- CaZn₂O₃ (No. 119): rigid-ion Morse (force field) average volume per atom 13.6 Å³ per atom
- ZrRhAl5 (P4/mmm): vdW-DF3-opt2 average volume per atom 17.0 Å³ per atom
- LaRhSiP (No. 129): r²SCAN average volume per atom 20.0 Å³ per atom
- CsCoC4O4 (I-4), -1% biaxial strain in the (001) plane: PET-OMat-S (machine-learned potential) average volume per atom 19.5 Å³ per atom
- Ti₄Mo₃ (No. 8), +2% biaxial strain parallel to (010): r²SCAN average volume per atom 16.6 Å³ per atom
- Zr₅Al₂Si₃ (No. 166): HSE06 average volume per atom 20.7 Å³ per atom
- carbon dioxide (No. 60), at 8 gigapascals: PET-OMAD-S+D3(BJ) (machine-learned potential) average volume per atom 10.3 Å³ per atom [experiment: CO2 (Pa-3) at ambient pressure: volume 14.82 Å³/atom (150 K, diffraction)]
- LiBa2CuAs2 (P-6m2): N12 average volume per atom 25.2 Å³ per atom
- TlInB₂O₆ (No. 148), -1% biaxial strain parallel to (112̄0): LDA average volume per atom 10.7 Å³ per atom
- Ir₇Al₃ (No. 12), +2% biaxial strain parallel to (010): r²SCAN average volume per atom 14.2 Å³ per atom
- In8N3As4Sb (P3m1): r²SCAN average volume per atom 24.0 Å³ per atom
- Y₄CoPtPd (No. 10): r²SCAN average volume per atom 22.7 Å³ per atom
- Sr₄Sb₂O (No. 107): SCAN average volume per atom 30.7 Å³ per atom
- Cu₂HgSiSeTe₃ (No. 9): PET-MAD-S 1.6 (machine-learned potential) average volume per atom 27.0 Å³ per atom
- Sr₂Pd₃CuBi₄ (No. 115): HSE06 average volume per atom 25.3 Å³ per atom
- InBiTe2 (C2/c): r²SCAN average volume per atom 34.8 Å³ per atom